Calculated properties

compound & space group & case & expt. & method & remark & result \\
\hline
cation-ordered wurtzite Zn$_{3}$WN$_{4}$ & - & - & - & G0W0@r²SCAN (with r²SCAN's spin-orbit coupling added) & - & calculated smallest direct gap from G0W0 with spin-orbit coupling 4.02 eV; calculated G₀W₀+SOC gap difference E$_{g}$(direct) − E$_{g}$(fundamental) 0.24 eV \\
Cu3PS4 & Pmn21 & - & - & r2SCAN meta-GGA & - & lattice thermal conductivity along the a axis at 300 K from the Boltzmann transport equation with r2SCAN 4.39 W/m·K; phonon thermal conductivity along b at 300 K from r²SCAN Boltzmann transport calculations 4.17 W/m·K; r2SCAN BTE lattice thermal conductivity along c at 300 K 5.86 W/m·K; mean free path above which phonons carry half of the heat at 300 K (Boltzmann transport, r²SCAN) 144.7 nm; direction-averaged phonon thermal conductivity of the isotopically pure crystal at 300 K from the Boltzmann transport equation with r2SCAN 4.83 W/m·K; four-phonon scattering fraction for heat-carrying modes at 300 K from the Boltzmann transport equation with r2SCAN 12.8 % \\
orthorhombic niobium subcarbide & Pbcn, no. 60 & - & - & r2SCAN meta-GGA & - & net magnetization 0.0 μ_B/atom \\
rhombohedral Sr$_{4}$HfO$_{6}$ & R$\bar{3}$c, no. 167 & (11$\bar{2}$0) slab & - & r2SCAN meta-GGA & - & ionization potential (IP) 4.1 eV \\
tetragonal ScZrPt$_{6}$ & P4/mmm, no. 123 & - & - & r2SCAN meta-GGA & - & density 16.95 g/cm3; formation energy with respect to competing phases -3 meV per atom; E$_{coh}$ per atom 6.61 eV atom⁻¹; density of states at the Fermi level 0.40 per eV per atom \\
Ba2TiO4 & P21/c & (001) surface & - & r²SCAN+rVV10 & - & ionization potential (IP) 4.6 eV \\
tetragonal HfNi$_{2}$Si$_{3}$ & I4/mmm, no. 139 & - & - & r2SCAN meta-GGA & - & net magnetization 0.0 μ_B/atom \\
NiGeTeO6 & P312 & - & - & r²SCAN+U & - & net magnetization 0.0 μ_B/atom \\
orthorhombic ScCo$_{2}$Sn$_{2}$ & Pmmn, no. 59 & - & - & r2SCAN meta-GGA & - & B$_{0}$ 97 GPa \\
orthorhombic YPd$_{4}$ & Imma, no. 74 & - & - & phonons alone in r²SCAN, at 300 K & - & electronic mean free path ℓ at T = 300 K 13.1 nm \\
tetragonal SrCu$_{2}$O$_{2}$ & I4$_{1}$/amd, no. 141 & temperature: 300, mass of: Sr, mass: 137.3 & - & Boltzmann equation in the hybrid HSE06, with Sr's mass set to 137.3 & - & relative coherence contribution to the lattice thermal conductivity at 300 K (BTE, HSE06, mass of one element modified) 16.70 %; four-phonon scattering fraction for heat-carrying phonons at 300 K (BTE, HSE06, one element's mass changed) 19.9 %; κ$_{L}$-weighted median phonon MFP at 300 K (HSE06 BTE, one element's atomic mass modified) 10.0 nm; κ$_{lat}$(300 K) along the a axis from the BTE with HSE06 force constants and mass substitution on one element 1.90 W/m·K; κ$_{ph}$,b (300 K, HSE06 BTE, modified mass for one atomic species) 1.90 W/m·K; c-axis κ$_{L}$ at 300 K (HSE06, phonon BTE, one element's mass modified) 1.94 W/m·K \\
calcite-type GaBO3 & R-3c & (10-14) surface & - & r2SCAN meta-GGA & - & ionization potential (IP) 7.8 eV \\
ZrWMo & Imma & (103) surface & - & r2SCAN meta-GGA & - & workfunction 3.9 eV \\
tetragonal BaLa$_{2}$PtO$_{5}$ & P4/mbm, no. 127 & temperature: 300 & - & DFT (PBEsol) & - & maximum directional κ$_{lat}$ at T = 300 K from the phonon BTE with PBEsol force constants 2.45 W/m·K; κ$_{l}$,avg (300 K, isotopically pure, BTE, PBEsol) 2.37 W/m·K; PBEsol-BTE ratio of four-phonon to total scattering for heat-transporting modes at T = 300 K 12.9 %; MFP above which phonons contribute half of κ$_{L}$ at 300 K from the Boltzmann transport equation with PBEsol 6.4 nm; phonon thermal conductivity in the a direction at 300 K from the BTE with PBEsol force constants 2.32 W/m·K; lattice thermal conductivity along the b axis at 300 K from the Boltzmann transport equation with PBEsol 2.32 W/m·K \\
tetragonal Cu$_{2}$BeSiTe$_{4}$ & I$\bar{4}$2m, no. 121 & - & - & HSE06+D3 & - & calculated E$_{g}$ 0.9 eV \\
tetragonal BaAg$_{2}$GeS$_{4}$ & I$\bar{4}$2m, no. 121 & - & - & HSE06 hybrid DFT & - & highest Γ-point phonon frequency without LO–TO splitting (HSE06) 398 cm^-1; HSE06 integrated intensity of the strongest infrared band 640 km/mol per formula unit; HSE06 total integrated infrared absorption intensity per unit volume 10.95 km/mol per Å³; fraction of the total IR intensity in the strongest line (HSE06) 31 %; strongest IR-active phonon frequency from the HSE06 hybrid functional 398 cm^-1 \\
tetragonal CuGa$_{2}$AsSe$_{2}$ & I$\bar{4}$m2, no. 119 & - & - & HSE06 hybrid DFT & - & highest principal lattice thermal conductivity at 300 K from the Peierls–Boltzmann equation with the HSE06 hybrid functional 9.75 W/m·K \\
half-Heusler NiZnSb & - & (111) slab, spin polarization neglected & - & r2SCAN meta-GGA & - & E$_{surf}$ 1.0 J/m^2 \\
orthorhombic iodine oxide trifluoride & P2$_{1}$2$_{1}$2$_{1}$, no. 19 & - & - & HSE06+D3 & - & HSE06-calculated scattering efficiency S of the strongest Raman band above 50 cm⁻¹ 276.1 10⁻⁹ per cm and steradian; HSE06-calculated total Raman efficiency S$_{tot}$ for shifts above 50 cm⁻¹ without LO lines 1329.8 10⁻⁹ per cm and steradian; area of the most intense Raman band as a percentage of the total spectral area (HSE06) 21 %; highest Γ-point phonon frequency without LO–TO splitting (HSE06) 880 cm^-1 \\
monoclinic Mg$_{5}$ZnO$_{6}$ & C2/m, no. 12 & - & - & derived from AMSET without the carriers' screening of phonons (r²SCAN's bands fitted to HSE06's, with spin-orbit coupling), and from the phonons' Boltzmann equation (r²SCAN) & - & peak n-type ZT at 900 K with the lattice thermal conductivity scaled from 300 K 0.0334 \\
monoclinic CuZnGaTe$_{3}$ & Cm, no. 8 & - & - & r²SCAN+rVV10 & - & mean atomic volume 27 Å3/atom \\
tetragonal Cd$_{4}$O$_{3}$Se & I$\bar{4}$2m, no. 121 & - & - & r2SCAN meta-GGA & - & density 6.42 g/cm3; formation energy with respect to competing phases 114 meV per atom; E$_{coh}$ per atom 2.92 eV atom⁻¹ \\
ZrO2 & Pca21 & - & ZrO2 (phase not stated): static permittivity 25 & PBE0 & - & static dielectric constant κ 25 \\
monoclinic CoNbO$_{4}$ & C2/m, no. 12 & temperature: 300 & - & HSE06 hybrid DFT & - & highest principal lattice thermal conductivity at 300 K from the Peierls–Boltzmann equation with the HSE06 hybrid functional 34.89 W/m·K; mean phonon thermal conductivity κ$_{ph}$ at 300 K for isotopically pure material (Boltzmann transport, HSE06) 28.15 W/m·K; HSE06-BTE ratio of four-phonon to total scattering for heat-conducting modes at T = 300 K 2.4 %; mean free path above which phonons carry half of the heat at 300 K (Boltzmann transport, HSE06) 103.8 nm; lattice thermal conductivity κ$_{a}$ at 300 K (Boltzmann transport, HSE06 hybrid functional) 24.89 W/m·K; κ$_{L}$ along b at 300 K (BTE, HSE06) 34.89 W/m·K \\
CaSb2Te4 & R-3m & - & - & r²SCAN+rVV10 & - & lattice contribution to the thermal conductivity at 300 K, maximized over direction (Boltzmann equation, r2SCAN functional) 2.68 W/m·K \\
tetragonal LuFe$_{4}$Al$_{8}$ & I4/mmm, no. 139 & - & volume 14.77 Å³/atom (diffraction) & r2SCAN meta-GGA & - & mean atomic volume 14 Å3/atom \\
orthorhombic Dy$_{3}$GaO$_{6}$ & Cmc2$_{1}$, no. 36 & wavelength: 213, thickness: 1200, diameter: 40, bias: 3, gap: HSE06, bands: semilocal, electron mobility: 50, hole mobility: 2 & - & a device simulation on DFT inputs & with an input set by hand & electron mobility in the photodiode 50.0 cm²/Vs; hole mobility in the photodiode 2.0 cm²/Vs \\
Pr4Te3Se & R-3m & - & - & r²SCAN, with independent particles & - & k$_{film}$(365 nm) 0.73; film RI at 365 nm 2.53 \\
monoclinic Y$_{5}$NiS$_{4}$ & C2/m, no. 12 & (001) slab, spin polarization neglected & - & r2SCAN meta-GGA & - & E$_{surf}$ 1.0 J/m^2 \\
ScSbTe3 & Pnma & - & - & G0W0@r²SCAN & - & electron energy at the onset of rapid impact ionization from G0W0 3.4 eV; calculated E$_{g}$ (G0W0, as used in the ionization rates) 1.09 eV; onset of fast hole impact ionization (II) in one-shot GW 3.3 eV; one-shot GW lifetime of electrons 15 eV above the bottom of the conduction band 0.42 fs \\
monoclinic Ba$_{5}$Nb$_{2}$O$_{9}$(O$_{2}$) & C2/c, no. 15 & (021) slab & - & r²SCAN+rVV10 & - & E$_{surf}$ 1.0 J/m^2 \\
Mg5SbI4 & I4/m & - & - & r²SCAN+rVV10 & - & net magnetization 0.0 μ_B/atom \\